Computed values

orthorhombic TaV3O8 in Cmmm, ε_biax = -0.8% in the (100) plane by GGA-PBEsol -> magnetization M 0.33 μ_B/atom
Ni by GGA-PBEsol -> magnetization M 0.63 μ_B/atom [experiment: saturation moment per atom = 0.616 μB (fcc, ground state, T = 0)]
orthorhombic NiGaBO4 in Pnma by PBE+U -> magnetization M 0.00 μ_B/atom
Eu2Zn5Pb in Cmcm by PBE+U -> magnetization M 1.83 μ_B/atom
rhombohedral FePO3 in R3m by AM05 -> magnetization M 0.00 μ_B/atom
tetragonal Ni9Al2Ge in P4/mmm, ε_biax = +2.25% in the (100) plane by GGA-PBE -> magnetization M 0.00 μ_B/atom
hexagonal Er in P63/mmc by WC (remark: not the ground state) -> magnetization M 2.48 μ_B/atom [experiment: saturation moment per atom = 9.1 μB (low-temperature saturation magnetization)]
monoclinic VSnS4 in P2/m, at the lattice parameters of VSnSe4 by DFT-LDA -> magnetization M 0.00 μ_B/atom
hexagonal LaCrGe3 in P63/mmc, [11-20] axis strained uniaxially by -1.5% by GGA-PBE -> magnetization M 0.26 μ_B/atom [experiment: unstrained LaCrGe3 (hexagonal, P63/mmc): saturation moment per atom = 0.25 μB]
Ruddlesden–Popper K2NiF4, ε_biax = -1.2% in the (001) plane by GGA-PBEsol -> magnetization M 0.29 μ_B/atom
trigonal Co5Ni3SiGe3 in P3m1 by DFT-LDA -> magnetization M 0.00 μ_B/atom
rhombohedral La2NiGeO6 in R-3 by PBE+U -> magnetization M 0.00 μ_B/atom
orthorhombic Co2Ni5 in Immm, [100] axis strained uniaxially by +2% by LDA (VWN) -> magnetization M 0.89 μ_B/atom
monoclinic Nb2TiMoO8 in Cm by r²SCAN (remark: not the ground state) -> magnetization M 0.25 μ_B/atom
Mn5O8 in C2/m, -3.6% uniaxial strain along [010] by TPSS -> magnetization M 0.08 μ_B/atom
orthorhombic Cs2CrVF10 in Pmc21 by PBE+U -> magnetization M 0.00 μ_B/atom